- rock-salt PbTe: CHGNet 0.3.0 (machine-learned potential) mean atomic volume 35.5 Å3/atom; vs measured: volume 33.61 Å³/atom (298 K, diffraction)
- sigma-Ta$_{2}$Al (space group #136): r2SCAN mean atomic volume 17.0 Å3/atom
- HfTiMo$_{2}$Si$_{4}$ (space group #25): SevenNet-0 (machine-learned potential) (remark: doubtful: it relaxed to a cell whose proportions differ from the given one's by over 8%) mean atomic volume 16.3 Å3/atom
- TiWO$_{5}$ (space group #107): PET-MAD-S 1.6 (machine-learned potential) mean atomic volume 17.2 Å3/atom